Calculated properties

Crystal, Space group, experiment, Method, Volume at 300 K with vibrations by r2SCAN+U [Å³ per atom]
cubic Li3VO4, "P-43m, no. 215", Li3VO4 (Pmn21): volume = 10.65 Å³/atom (diffraction), "r2SCAN+U, at 300 K with vibrations", 10.69